Calculated properties

According to PET-OMat-S (machine-learned potential), grattarolaite (Fe₃PO₇) ((0001)-plane biaxial strain: -0.75%) (remark: not the ground state) has an atomic volume of 12 Å³ per atom. Experimentally, unstrained Fe3PO7 (R3m) has a volume of 11.54 Å³/atom (diffraction).

According to EAM (force field), MoCo₂Al [Fm3̄m] has an atomic volume of 14 Å³ per atom.

At the r²SCAN level, TiGeN₂O [Cm] shows an atomic volume of 14 Å³ per atom.

At the PBE level, RuNiSi [F4̄3m] shows an atomic volume of 14 Å³ per atom.

At the PBEsol level, 2H-GaSb (uniaxial [112̄0] strain of -1.5%) shows an atomic volume of 28 Å³ per atom.

According to r²SCAN, rutile GeO₂ has an atomic volume of 9 Å³ per atom. In the lab, it shows a volume of 9.21 Å³/atom (diffraction).

According to rigid-ion Morse (force field), ferroelectric orthorhombic ZrO₂ (uniaxial [100] strain of -1.2%) has an atomic volume of 11 Å³ per atom. In experiments on unstrained ZrO2 (Pca21), the volume is 11.28 Å³/atom (diffraction).

At the PET-OMat-S (machine-learned potential) level, MoPt2-type VPt₂ ((100)-plane biaxial strain: -1.2%) shows an atomic volume of 14 Å³ per atom. Measurements on unstrained VPt2 (Immm) find a volume of 14.39 Å³/atom (diffraction).

According to PBE+D3(BJ), Sb₂Se₂Te [R3m] ((0001)-plane biaxial strain: +1%) has an atomic volume of 28 Å³ per atom. In the lab, unstrained Sb2Se2Te (R3m) shows a volume of 28.79 Å³/atom (diffraction).

At the PET-OMat-S (machine-learned potential) level, RuIrNiCu [Pmm2] (uniaxial [100] strain of -1.5%) shows an atomic volume of 13 Å³ per atom.

At the PBEsol level, FeSi [P63/mmc] (started as wurtzite) shows an atomic volume of 15 Å³ per atom.

At the MACE-MPA-0+D3(BJ) (machine-learned potential) level, wurtzite MgO [P6₃mc] shows an atomic volume of 12 Å³ per atom. In experiments on MgO (Fm-3m), the volume is 9.34 Å³/atom (diffraction).

At the PET-MAD-S 1.6+D3(BJ) (machine-learned potential) level, HfCl4 [P2/c] (+1% uniaxial strain along [100]) shows an atomic volume of 27 Å³ per atom. Experiment gives unstrained HfCl4 (P2/c) a volume of 27.35 Å³/atom (diffraction).

According to PET-OMAD-S (machine-learned potential), BaBiO₂Br [I4mm] (uniaxial [110] strain of -2%) has an atomic volume of 22 Å³ per atom.

According to MACE-MPA-0 (machine-learned potential), Ta₂B [P3̄m1] has an atomic volume of 15 Å³ per atom. In the lab, Ta2B (I4/mcm) shows a volume of 13.56 Å³/atom (diffraction).

At the PET-MAD-S 1.6 (machine-learned potential) level, LaAlO₃ [I4/mcm] (uniaxial [001] strain of +1.5%) shows an atomic volume of 11 Å³ per atom. As measured, unstrained LaAlO3 (Pm-3m) has a volume of 11.11 Å³/atom (diffraction).